Calculated properties

| crystal | symmetry | method | remark | result | measured |
|---|---|---|---|---|---|
| Ni3NaO6 | C2/m | r²SCAN+U | the magnetic order is undecided | maximum on-site magnetic moment 0.93 μ_B; magnetic polarization J 0.10 T; energy gain of the FM state over the most stable alternative spin configuration 0.0 meV per magnetic atom | - |
| fcc Fe23B6 | - | DFT-r2SCAN | - | maximum on-site magnetic moment 3.08 μ_B; magnetic polarization J 2.21 T; magnitude of the spin polarisation P at the Fermi energy 37 %; energy gain of the FM state over the most stable alternative spin configuration 51 meV per magnetic atom | saturation magnetisation = 1.7 T (298 K) |
| Mo3Al5Be4O16 | Pm | r²SCAN+U | - | maximum on-site magnetic moment 1.75 μ_B; magnetic polarization J 0.14 T; energy gain of the FM state over the most stable alternative spin configuration -14 meV per magnetic atom | - |
| Al3CoMn2 | P4/mmm | DFT-r2SCAN | - | maximum on-site magnetic moment 3.11 μ_B; magnetic polarization J 0.00 T; magnitude of the spin polarisation P at the Fermi energy 0.0 %; energy gain of the FM state over the most stable alternative spin configuration -16 meV per magnetic atom | - |
| Mo2FeCs6O10 | P-1 | r²SCAN+U | - | maximum on-site magnetic moment 3.15 μ_B; magnetic polarization J 0.00 T; energy gain of the FM state over the most stable alternative spin configuration -104 meV per magnetic atom | - |
| Co2As2O7 | C2/m | r²SCAN+U | - | maximum on-site magnetic moment 2.57 μ_B; magnetic polarization J 0.00 T; energy gain of the FM state over the most stable alternative spin configuration -2 meV per magnetic atom | - |
| U5C3S2 | R-3m | DFT-r2SCAN | the magnetic order is undecided | maximum on-site magnetic moment 1.86 μ_B; magnetic polarization J 0.00 T; magnitude of the spin polarisation P at the Fermi energy 0.0 % | - |
| U3ScBi2Te3 | P63/mcm | r²SCAN+rVV10 | - | maximum on-site magnetic moment 2.85 μ_B; magnetic polarization J 0.44 T; magnitude of the spin polarisation P at the Fermi energy 80 %; energy gain of the FM state over the most stable alternative spin configuration 8 meV per magnetic atom | - |
| Ni16Co6Si7 | I4/mmm | DFT-r2SCAN | - | maximum on-site magnetic moment 2.15 μ_B; magnitude of the spin polarisation P at the Fermi energy 35 % | - |
| CrAsO4 | Imma | r²SCAN+U | the magnetic order is undecided | maximum on-site magnetic moment 2.44 μ_B; magnetic polarization J 0.15 T; energy gain of the FM state over the most stable alternative spin configuration -2 meV per magnetic atom | - |
| InFeSr2O5 | Ima2 | DFT-r2SCAN | - | maximum on-site magnetic moment 3.56 μ_B; magnetic polarization J 0.00 T; energy gain of the FM state over the most stable alternative spin configuration -171 meV per magnetic atom | - |
| Ba4FeO5 | P4/nmm | r²SCAN+U | - | maximum on-site magnetic moment 3.24 μ_B; magnetic polarization J 0.00 T; energy gain of the FM state over the most stable alternative spin configuration -52.9 meV per magnetic atom | - |
| Mn5O8 | C2/m | DFT-r2SCAN | - | maximum on-site magnetic moment 3.96 μ_B; magnetic polarization J 0.00 T; energy gain of the FM state over the most stable alternative spin configuration -42.4 meV per magnetic atom | ordered moment = 2.4 μB (for Mn, 9 K, neutron powder diffraction) |
| WTiBr6 | P42/m | r²SCAN+U | the magnetic order is undecided | maximum on-site magnetic moment 2.05 μ_B; magnetic polarization J 0.17 T; energy gain of the FM state over the most stable alternative spin configuration 0.0 meV per magnetic atom | - |
| AlPuO2(OH)4·2H2O | C2 | r²SCAN+rVV10 | the magnetic order is undecided | maximum on-site magnetic moment 2.54 μ_B; magnetic polarization J 0.25 T | - |
| VCrO3 | R3c | DFT-PBE | - | maximum on-site magnetic moment 2.11 μ_B; magnetic polarization J 0.24 T; magnitude of the spin polarisation P at the Fermi energy 100 %; energy gain of the FM state over the most stable alternative spin configuration -160 meV per magnetic atom | - |
| Mn5Fe4Co6Si5 | I-4 | DFT-r2SCAN | - | maximum on-site magnetic moment 2.87 μ_B; magnetic polarization J 1.13 T; magnitude of the spin polarisation P at the Fermi energy 100 %; energy gain of the FM state over the most stable alternative spin configuration 35 meV per magnetic atom | - |
| Rb3FeO5 | I4/mcm | DFT-r2SCAN | - | maximum on-site magnetic moment 1.28 μ_B; magnetic polarization J 0.20 T; energy gain of the FM state over the most stable alternative spin configuration 3 meV per magnetic atom | - |
| VCsP2S7 | C2 | DFT-r2SCAN | - | maximum on-site magnetic moment 1.70 μ_B; magnetic polarization J 0.00 T; energy gain of the FM state over the most stable alternative spin configuration -3 meV per magnetic atom | - |
| Be2CuNi6 | Immm | DFT-r2SCAN | - | maximum on-site magnetic moment 0.43 μ_B; magnetic polarization J 0.29 T; magnitude of the spin polarisation P at the Fermi energy 54 %; energy gain of the FM state over the most stable alternative spin configuration 15 meV per magnetic atom | - |
| Mn3Cd2Te5 | Cm | r²SCAN+rVV10 | - | maximum on-site magnetic moment 4.37 μ_B; magnetic polarization J 0.00 T; energy gain of the FM state over the most stable alternative spin configuration -82 meV per magnetic atom | - |
| CrMn2Se3 | P63/mcm | DFT-r2SCAN | - | maximum on-site magnetic moment 4.36 μ_B; magnetic polarization J 0.40 T; energy gain of the FM state over the most stable alternative spin configuration -103 meV per magnetic atom | - |
| FeNaK3Cl6 | C2/m | r²SCAN+U+rVV10 | the magnetic order is undecided | maximum on-site magnetic moment 3.56 μ_B; magnetic polarization J 0.11 T | - |
| PrCo2Ni3 | Pmma | DFT-r2SCAN | 4f moments left out | maximum on-site magnetic moment 1.75 μ_B; magnetic polarization J 0.59 T; magnitude of the spin polarisation P at the Fermi energy 44 % | - |